compound  symmetry  case  functional  remark  result  experiment
Mg5Sb  Cmmm  Li substituting for Mg (site 2 of 3), 1 in 30  hybrid DFT (HSE06)  -  electronic DOS in a window of about ±0.4 eV centered on the Fermi energy 0.338 states/eV per atom  -
RuCl2Br  Cc, No. 9  neutral vacancy on the Ru sublattice, 32-atom cell  MVS  -  electronic DOS in a window of about ±0.4 eV centered on the Fermi energy 0.771 states/eV per atom  -
calcium tin telluride Ca2SnTe3  Immm, No. 71  -  DFT (PBEsol)  -  lattice parameter along the a axis 4.456 Å; lattice parameter b 6.301 Å; unit-cell parameter c 13.44 Å  -
zirconium cobalt silicide ZrCoSi  Pnma, No. 62  (001) facet, 17.6 Å film  DFT (r2SCAN)  -  nearest-neighbor distance averaged over all atoms 2.433 Å; extent of the slab's atomic coordinates along the surface normal 16.45 Å; shortest interatomic contact 2.241 Å  -
Mg-Pt-Ag compound Mg4Pt2Ag  R-3m, No. 166  Cd on the Ag site, 1 in 4  DFT (r2SCAN)  -  substitution energy 0.05 eV  -
rubidium yttrium indium chloride RbYIn2Cl6  R3, No. 146  neutral vacancy on the In sublattice (site 1 of 2), 30-atom cell  DFT (PBEsol)  -  total spin moment per cell 1 μ_B; maximum local spin moment 0.188 μ_B  -
ordered AlP0.4As0.2Sb0.4  Imm2, No. 44  -  DFT (r2SCAN)  -  electron band mass 0.34 m0  -
HfZrTi2N4  R-3m  Nb substituting for Hf, 1 in 4  DFT (r2SCAN)  -  substitution energy 1.38 eV  -
ordered AlP0.75As0.125Sb0.125  Amm2, No. 38  neutral interstitial Sb, 32-atom cell, from the pure elements  DFT (PBEsol)  doubtful: the cell, or its vacuum, may be too small for this result  energy of formation 3.57 eV  -
Hf5Si4  P41212  -  DFT (PBEsol)  -  formation energy per atom -0.87 eV/atom  -
Co5Se8  F-43m  (001) surface, 4.8 Å film  SevenNet-l3i5 (machine-learned potential)  -  E_surf 0.21 J/m^2  -
NiPd5Si3  Amm2  -  MACE-MPA-0 (machine-learned potential)  -  formation energy per atom -0.62 eV/atom  -
Sr2AgB2S6  C2/m  -  DFT (r2SCAN)  -  crystal density 3.473 g/cc; nearest-neighbor distance averaged over all atoms 2.084 Å; lattice parameter b 6.221 Å; unit-cell parameter c 7.227 Å; ∠(a, c) of the conventional cell 114.5 degrees; average distance from Sr to its 14 nearest neighbors 3.415 Å  -
tetragonal perovskite lead titanate  -  -  TASK  -  median energy of optical transitions 7.737 eV  -
Ti6Rh8NiPd  I4/mmm  -  PET-OMat-S (machine-learned potential)  -  bulk modulus B_0 184 GPa  -
platinum aluminum germanide PtAl4Ge  P4/mmm, No. 123  (101) facet, 13.8 Å film  MS1  -  theoretical E_gap 0.00 eV  -
ordered Al0.8Ga0.2P0.4As0.6  Cm, No. 8  -  GFN1-xTB (tight binding)  -  enthalpy of mixing ΔH_mix from the Imm2 end members Al5P2As3 and Ga5P2As3 -20.64 meV atom⁻¹  -
CuIn5  I4/mcm  -  DFT (PBEsol)  -  lattice parameter along the a axis 6.951 Å; unit-cell parameter c 11.32 Å  -
Pb7S3Se3Te  P1  Ga substituting for Pb (site 2 of 7), 1 in 14  r2SCAN+SOC  doubtful: it includes the strain energy of another functional's geometry  substitution energy 0.51 eV  -
Ba3PdSn3  P-1  -  vdW-DF2  -  electronic DOS in a window of about ±0.4 eV centered on the Fermi energy 0.593 states/eV per atom  -
barium silver vanadium selenide BaAg2VSe4  I222, No. 23  -  DFT (PBEsol)  -  formation energy per atom -0.72 eV/atom  -
(001)-oriented Rb2TcBr2I4 surface  C2/m, No. 12  18.9 Å film  DFT (r2SCAN)  -  nearest-neighbor distance averaged over all atoms 2.830 Å; extent of the slab's atomic coordinates along the surface normal 16.01 Å; shortest interatomic contact 2.484 Å  -
SrZrO3  Pnma  In substituting for Zr, 1 in 8  r2SCAN+D3(BJ)  -  theoretical largest gap near E_F 4.245 eV; theoretical energy gap between occupied and unoccupied states 0.000 eV  -
HgZn5Se3Te3  Cm, No. 8  -  DFT (PBEsol)  -  theoretical largest gap near E_F 0.494 eV; theoretical energy gap between occupied and unoccupied states 0.494 eV  -
Cr-Fe-Ga compound CrFe8Ga3  P1, No. 1  far pair  HISS  -  electronic DOS in a window of about ±0.4 eV centered on the Fermi energy 0.277 states/eV per atom; spin polarization around the Fermi energy -17.68 %; total spin moment per cell 44.71 μ_B; maximum local spin moment 2.995 μ_B  -
gallium nitride  -  (110)-oriented slab, about 8 Å thick, with Sc for the outermost Ga  DFT (LDA)  -  theoretical minimum direct band gap 0.649 eV  -
tantalum aluminum carbide Ta3Al2C  P4_132, No. 213  (001) facet, 5.3 Å film  r2SCAN+SOC  -  vacuum work function 3.92 eV  -
Ta-Ir-Co-Al compound TaIrCoAl  P4mm, No. 99  neutral Al-on-Ta antisite defect, 32-atom cell  DFT (PBEsol)  -  electronic DOS in a window of about ±0.4 eV centered on the Fermi energy 0.631 states/eV per atom  -
strontium orthostannate  P4_2/ncm, No. 138  -  r2SCANh  -  theoretical largest gap near E_F 4.551 eV; theoretical energy gap between occupied and unoccupied states 4.551 eV  Sr2SnO4 (Cmce): optical gap 4.6 eV (roughly, at an unstated temperature, by optical absorption)
scandium carbide Sc4C3  I-43d, No. 220  -  DFT (PBEsol)  -  theoretical energy gap between occupied and unoccupied states 0.183 eV  -
Mg2MnSe3  Imm2  (100) surface, 6.3 Å film  DFT (r2SCAN)  not the ground state  conduction band minimum below the vacuum level 3.71 eV  -
TiTa  P4/mmm  neutral Ti-on-Ta antisite (8-fold site), 32-atom cell  hybrid DFT (HSE06)  -  electronic DOS in a window of about ±0.4 eV centered on the Fermi energy 1.259 states/eV per atom  -